First-principles data

romarchite (SnO)
functional: vdW-DF3-opt2
E$_{f}$: -1.43 eV atom⁻¹
experimental value: formation enthalpy -285.8 kJ/mol (romarchite)

MgCaPH in P4/nmm, No. 129
functional: DFT-r2SCAN
net magnetic moment μ: 0.00 Bohr magnetons per atom

TiNa$_{2}$Se$_{3}$ in C2/m, No. 12
functional: r2SCAN, on the structure from r2SCAN+rVV10, of the electrons alone
refractive index from the r2SCAN meta-GGA: 3.026
r²SCAN-calculated refractive index anisotropy Δn: 0.839

Os$_{2}$NiW in Cmcm, No. 63
functional: DFT-r2SCAN
net magnetic moment μ: 0.00 Bohr magnetons per atom

PSCl in Ama2, No. 40
functional: DD-r2SCANH
calculated VBM–CBM gap: 4.12 eV

IrTiSc in Pnma, No. 62
functional: PBE, from the Fermi surface
mean plasma energy ħω_p: 2.55 eV

La$_{2}$Ba$_{3}$Ge$_{3}$ in P6$_{3}$/mcm, No. 193
functional: DFT-r2SCAN
net magnetic moment μ: 0.00 Bohr magnetons per atom

KICl$_{4}$ in I4/mcm, No. 140
functional: r2SCAN+rVV10
cell volume per atom: 30.7 Å³/atom
experimental value: KICl4 (P21/c): volume 32.35 Å³/atom (diffraction)